AuIn2SbTe2 (I-4m2)
functional: LDA
computed band gap: 0.00 eV

GeS2 (I-42d), at 2 GPa
functional: GW (G0W0 from PBE)
computed band gap: 3.62 eV
lab value: GeS2 (amorphous) at ambient pressure: optical gap = 3.2 eV (298 K, approximate)

RbKAu2Se2 (P-3m1)
functional: optPBE-vdW
computed band gap: 0.00 eV

HgZn3Se4 (Amm2)
functional: PBEsol
computed band gap: 0.36 eV

CaPbO2S (P4mm), on the lattice of CaSnO2S
functional: rMS-RPBEl
computed band gap: 0.23 eV

BN (Fmm2), -2% equibiaxial strain in (010)
functional: HSE06
computed band gap: 4.75 eV
lab value: unstrained BN (hexagonal (hBN), P63/mmc): optical gap = 5.9 eV (electron energy loss spectroscopy)

Au5Si (P-62m)
functional: vdW-DF3-opt2
computed band gap: 0.00 eV

Cd2ZnSeTe2 (I-4m2)
functional: PBEsol
computed band gap: 0.57 eV

Sr2TeS (P4/mmm)
functional: PBEsol
computed band gap: 1.75 eV

tetragonal CaWO4, -0.75% equibiaxial strain in (001)
functional: RS-DDH
computed band gap: 6.67 eV

Sr4OSe3 (P4/mmm)
functional: HSE06
computed band gap: 2.66 eV

Mg3HfZr5 (Cm)
functional: r2SCAN
computed band gap: 0.00 eV

Mg2Rh4ZnSi (P4/mmm)
functional: r2SCAN
computed band gap: 0.00 eV

KTaAs2 (I-42d), (001) in-plane biaxial strain of +1.6%, no out-of-plane cell relaxation
functional: DD-r2SCANH
computed band gap: 0.99 eV

NbNi3 (Pm-3n)
functional: HISS
computed band gap: 0.00 eV

MgPd2Cu (Fm-3m)
functional: r2SCAN+D3(BJ)-ATM
computed band gap: 0.00 eV

ZrGeO4 (Cmmm), +1.6% equibiaxial strain in (010)
functional: DD-r2SCANH
computed band gap: 3.56 eV

CaGaGeH (P3m1), keeping the CaAlGeH lattice
functional: r2SCAN+D3(BJ)
computed band gap: 0.64 eV

Al2InP3 (P6_322), -2.4% equibiaxial strain in (10-10)
functional: HSE06
computed band gap: 0.00 eV

Sc3Se2S2 (C2/m), +2% equibiaxial strain in (001)
functional: PBEsol
computed band gap: 0.00 eV

W3NbC2N2 (Pmm2)
functional: HSE06
computed band gap: 0.00 eV

D019 Ni3Sn
functional: HSE12
computed band gap: 0.00 eV
lab value: band gap = 0 eV (metallic, no gap)

delafossite CuGaO2 (R-3m), -0.5% equibiaxial strain in (10-10)
functional: HSE06
computed band gap: 2.46 eV
lab value: unstrained CuGaO2 (R-3m): band gap = 2.55 eV (powder, optical absorption)

LaCoO3 (Imma), keeping the LaAlO3 lattice
functional: HSE06
remark: doubtful
computed band gap: 2.59 eV
lab value: unstrained LaCoO3 (rhombohedral distorted perovskite, R-3c): band gap = 0.6 eV